{"formula": "β-GaS", "sg": "P6₃/mmc, no. 194", "case": "uniaxial strain ε = +1% along [11-20]", "xc": "SevenNet-0+D3(BJ) (machine-learned potential)", "lowest optical phonon frequency at Γ (imaginary shown as negative) [cm⁻¹]": 25.98}
{"formula": "MgYZnGa", "sg": "F-43m, no. 216", "case": "keeping the MgYAuGa lattice", "xc": "HSE", "lowest optical phonon frequency at Γ (imaginary shown as negative) [cm⁻¹]": 121.5}
{"formula": "Sc₂O", "sg": "P-3m1, no. 164", "xc": "GGA-PBEsol", "lowest optical phonon frequency at Γ (imaginary shown as negative) [cm⁻¹]": 190.8}
{"formula": "Ga₄NP₂Sb", "sg": "P3m1, no. 156", "case": "uniaxial strain ε = -2% along [1-100]", "xc": "r²SCAN", "lowest optical phonon frequency at Γ (imaginary shown as negative) [cm⁻¹]": 46.79}
{"formula": "γ-CuTi-type TiAg", "case": "under +1.2% shear between [100] and [001]", "xc": "HSE", "lowest optical phonon frequency at Γ (imaginary shown as negative) [cm⁻¹]": 87.69}
{"formula": "TiNb₂MoN₄", "sg": "Pmm2, no. 25", "xc": "GGA-PBEsol", "lowest optical phonon frequency at Γ (imaginary shown as negative) [cm⁻¹]": 187.9, "total EPC strength λ": 0.196, "electron mean free path (EMFP) at room temperature [nm]": 11.15}
{"formula": "MnGe", "sg": "P2₁3, no. 198", "case": "P = 5 GPa", "xc": "GGA-PBEsol", "lowest optical phonon frequency at Γ (imaginary shown as negative) [cm⁻¹]": 146.5}
{"formula": "Ta₄MnCo", "sg": "I422, no. 97", "xc": "GGA-PBEsol", "lowest optical phonon frequency at Γ (imaginary shown as negative) [cm⁻¹]": 47.77}
{"formula": "HgZn₂Te₃", "sg": "P3m1, no. 156", "case": "under +1.2% shear between [1-100] and [11-20]", "xc": "PET-OMAD-S (machine-learned potential)", "lowest optical phonon frequency at Γ (imaginary shown as negative) [cm⁻¹]": 22.72}
{"formula": "InSb-IV", "sg": "Cmcm, no. 63", "xc": "r²SCAN", "lowest optical phonon frequency at Γ (imaginary shown as negative) [cm⁻¹]": 16.99}
{"formula": "Cu₂PS₄", "sg": "I-42m, no. 121", "xc": "r²SCAN", "lowest optical phonon frequency at Γ (imaginary shown as negative) [cm⁻¹]": 88.57}
{"formula": "stannite Ag₂ZnSnS₄", "case": "(110) in-plane biaxial strain of -1%", "xc": "GGA-PBEsol", "lowest optical phonon frequency at Γ (imaginary shown as negative) [cm⁻¹]": 41.76}
{"formula": "Sc₃ZnS", "sg": "Pm-3m, no. 221", "xc": "HSE", "lowest optical phonon frequency at Γ (imaginary shown as negative) [cm⁻¹]": 60.88}
{"formula": "Mg₃Sb₂", "sg": "P-3m1, no. 164", "case": "uniaxial strain ε = +0.5% along [0001]", "xc": "r²SCAN", "lowest optical phonon frequency at Γ (imaginary shown as negative) [cm⁻¹]": 77.08, "lattice thermal conductivity at room temperature, averaged over x, y and z [W m-1 K-1]": 1.399, "lattice thermal conductivity perpendicular to the c axis at room temperature [W m-1 K-1]": 1.315, "direction-averaged lattice contribution to the thermal conductivity at room temperature with every element isotopically pure [W m-1 K-1]": 1.411, "lab value": "unstrained Mg3Sb2 (P-3m1): thermal conductivity = 2.08 W/(m K) (295 K), thermal conductivity = 1.55 W/(m K) (single crystal, in the basal plane, steady state below 300 K)"}
{"formula": "Sn2SiC", "sg": "P3m1", "case": "-1% uniaxial strain along [0001]", "xc": "PET-OMat-S (machine-learned potential)", "lowest optical phonon frequency at Γ (imaginary shown as negative) [cm⁻¹]": 66.45}
{"formula": "CaIrO3-type MgSiO₃", "case": "under +3.38% shear between [010] and [100]", "xc": "PET-OMat-S (machine-learned potential)", "lowest optical phonon frequency at Γ (imaginary shown as negative) [cm⁻¹]": 189.0}